Simulation summary

Formula & Space group & System & Theory & Remark & Result & experimental value \\
\hline
CdZnS2 & P-4m2 & at 2 GPa & PBEsol+D3(BJ)+SOC & - & electron band mass 0.14 m_0 & - \\
zinc blende BN & - & ε$_{biax}$ = -1% in the (111) plane & GLLB-SC & - & calculated bandgap energy 6.59 eV & unstrained BN (cubic, F-43m): band gap 6.1 eV \\
Al2PAs & P-4m2 & - & GGA-PBEsol & - & transverse acoustic velocity v$_T$ in polycrystalline form 3.732 km/s; θ$_D$ from the mean sound velocity 443.9 K & - \\
SrAlGeH & P3m1 & - & HSE06@PBE & - & calculated bandgap energy 1.12 eV & - \\
greenockite (CdS) & - & - & r2SCAN+D3(BJ) & - & reciprocal of the direction-averaged inverse hole effective mass 0.403 m_0 & hole mass 0.8 m_e (300 K) \\
LiI & P63mc & - & GGA-PBEsol & without LO-TO splitting & ω$_{max}$(Γ) 311 1/cm & LiI (Fm-3m): highest zone-centre phonon 144 cm⁻¹ (film, far-infrared transmission) \\
Ga2AlN3 & P-3m1 & - & GGA-PBEsol & - & shear modulus (VRH average) 169.9 GPa; Hill-averaged Young's modulus 413.5 GPa; elastic constant C$_{11}$ 520.4 GPa; elastic constant C$_{12}$ 127.0 GPa; elastic constant C$_{13}$ 82.97 GPa & - \\
TaNb$_3$ & P4/mmm & - & r²SCAN & - & electronic DOS in a window of about ±0.2 eV centered on the Fermi energy 1.434 states/eV per atom; Fermi-surface average of v$_F$ 5.006 10⁵ m/s; polarization-averaged intraband plasma energy 8.503 eV; ħω_p,ab 8.418 eV; Drude plasma frequency for light polarized along c 8.671 eV; orientation-averaged ρλ product 4.399 10⁻¹⁶ Ω m² & - \\
matlockite (PbFCl) & P4/nmm & - & GLLB-SC & - & electron band mass 0.49 m_0 & - \\
zinc blende GaAs & - & [110], [001] shear strain component = +2.25% & GGA-PBE & doubtful: the gap is so narrow that the bands may be inverted & electron band mass 0.02 m_0 & unstrained GaAs (zincblende, F-43m): electron mass 0.07 m_e \\
Ag & Fm-3m & - & GGA-PBE & doubtful: the k-mesh, or the interpolation on it, may be too coarse & electronic DOS in a window of about ±0.4 eV centered on the Fermi energy 0.311 states/eV per atom & - \\
graphite (C) & P6$_3$/mmc & - & rev-vdW-DF2 & - & elastic constant C$_{44}$ 5.11 GPa; Poisson's ratio (Voigt–Reuss–Hill average) 0.207 & C44 4.5 GPa (graphite, single crystal, 293 K), Poisson's ratio 0.31 (graphite, polycrystal, 298 K, isotropic graphite, extrapolated to zero porosity) \\
Mg$_3$ZnO$_4$ & Pm-3m & - & GGA-PBEsol & - & shear modulus (VRH average) 111.5 GPa; Hill-averaged Young's modulus 273.9 GPa; frequency of the highest optical mode at Γ in the computed cell 516.7 1/cm; enthalpy of mixing ΔH$_{mix}$ from the Fm-3m end members MgO and ZnO -6.070 meV atom⁻¹; Poisson's ratio (Voigt–Reuss–Hill average) 0.229; polycrystalline P-wave velocity 8.442 km/s & - \\
Zr$_2$RuC & P6$_3$/mmc & - & GGA-PBEsol & - & electronic DOS in a window of about ±0.2 eV centered on the Fermi energy 0.677 states/eV per atom; shear modulus (VRH average) 81.85 GPa; Hill-averaged Young's modulus 214.6 GPa; elastic constant C$_{11}$ 306.6 GPa; elastic constant C$_{12}$ 102.0 GPa; elastic constant C$_{13}$ 135.6 GPa & - \\
sphalerite-type CdSe & - & - & GGA-PBEsol & - & E$_{form}$ -0.56 eV per atom & CdSe (P63mc): formation enthalpy -144 kJ/mol (at 298 K, from vapour pressures and emf measurements) \\
TiHfCP & P3m1 & - & r²SCAN & - & (ρλ)_ab 12.16 10⁻¹⁶ Ω m²; (ρλ)_c 19.48 10⁻¹⁶ Ω m² & - \\